cubic ZnNiCoZr (F-43m) by r2SCAN meta-GGA (remark: without LO-TO splitting) => top zone-centre optical mode 235 cm-1
FeMn2Pt (P4/mmm) by DFT (PBEsol) (remark: doubtful; without LO-TO splitting) => top zone-centre optical mode 247 cm-1
tetragonal AuPd3Ca8 (P422) by MACE-MPA-0 (machine-learned potential) (remark: without LO-TO splitting) => top zone-centre optical mode 184 cm-1
hexagonal AlCu2Zr (P63/mmc) by DFT (PBEsol) (remark: without LO-TO splitting) => top zone-centre optical mode 329 cm-1
tetragonal AlNi2AgO4 (I-42m) by BEEF-vdW (remark: doubtful: the cells may differ in a second way, such as a distortion that only some of them made, so their differences needn't come from the stated change; without LO-TO splitting) => top zone-centre optical mode 687 cm-1
GaN (P42/mnm), at 8 GPa by DFT (PBEsol) (remark: without LO-TO splitting) => top zone-centre optical mode 767 cm-1; vs observed: GaN (F-43m) at ambient pressure: highest zone-centre phonon = 552 cm⁻¹
monoclinic Zn4MgSe3Te2 (Cm) by PET-MAD-S 1.6 (machine-learned potential) (remark: without LO-TO splitting) => top zone-centre optical mode 296 cm-1
rhombohedral CdSrAsI (R-3m), biaxial ε_∥ = +1%, (0001) plane by PET-OMat-S+D3(BJ) (machine-learned potential) (remark: without LO-TO splitting) => top zone-centre optical mode 174 cm-1
rhombohedral Hf3Si3N8 (R-3m) by MACE-MPA-0 (machine-learned potential) (remark: without LO-TO splitting) => top zone-centre optical mode 826 cm-1
Y2AsBi (P4/nmm) by r2SCAN meta-GGA (remark: without LO-TO splitting) => top zone-centre optical mode 258 cm-1
MoNAs (Cmc21) by r2SCAN meta-GGA (remark: without LO-TO splitting) => top zone-centre optical mode 660 cm-1
orthorhombic SnGe3Si6 (Imm2), biaxial ε_∥ = -3%, (100) plane by PET-MAD-S 1.6 (machine-learned potential) (remark: without LO-TO splitting) => top zone-centre optical mode 522 cm-1
trigonal MoHfS3Te (P3m1), (0001) in-plane biaxial strain of +1.6%, no out-of-plane cell relaxation by rVV10 (remark: without LO-TO splitting) => top zone-centre optical mode 362 cm-1
Mg2InHf3Ir6 (Immm) by PET-OMat-S (machine-learned potential) (remark: without LO-TO splitting) => top zone-centre optical mode 306 cm-1
Cs3RbTe2 (P-4m2), +1.5% biaxial strain in the (001) plane by vdW-DF3-opt1 (remark: without LO-TO splitting) => top zone-centre optical mode 83 cm-1
hexagonal Au5Sr (P6/mmm) by PET-OMat-S (machine-learned potential) (remark: without LO-TO splitting) => top zone-centre optical mode 160 cm-1
orthorhombic InB4Sb5 (Imm2) by SevenNet-0 (machine-learned potential) (remark: without LO-TO splitting) => top zone-centre optical mode 512 cm-1
tetragonal ZrTi4N4 (I4/m), biaxial ε_∥ = -1.5%, (001) plane by GFN1-xTB (tight binding) (remark: without LO-TO splitting) => top zone-centre optical mode 524 cm-1
rhombohedral ZrSeH2 (R3m) by MACE-MPA-0 (machine-learned potential) (remark: without LO-TO splitting) => top zone-centre optical mode 1143 cm-1
Hf2NbS3Te3 (P3m1) by rVV10 (remark: without LO-TO splitting) => top zone-centre optical mode 303 cm-1
Heusler Co2FeGe (Fm-3m), +1.6% axial strain along [111] at fixed cross-section by MACE-MPA-0 (machine-learned potential) (remark: without LO-TO splitting) => top zone-centre optical mode 216 cm-1
tetragonal GaAu2BS4 (I-4) by PET-OMat-S (machine-learned potential) (remark: without LO-TO splitting) => top zone-centre optical mode 579 cm-1
monoclinic AlAgAu2 (C2/m), using the Au2AgZn cell parameters by DFT (PBEsol) (remark: without LO-TO splitting) => top zone-centre optical mode 252 cm-1
rhombohedral AISe (R-3m), biaxial ε_∥ = -0.75%, (11-20) plane by r2SCAN meta-GGA (remark: without LO-TO splitting) => top zone-centre optical mode 176 cm-1; vs observed: unstrained AgInSe2 (I-42d): highest zone-centre phonon = 219 cm⁻¹ (single crystal, polarised far-infrared reflectivity at room temperature)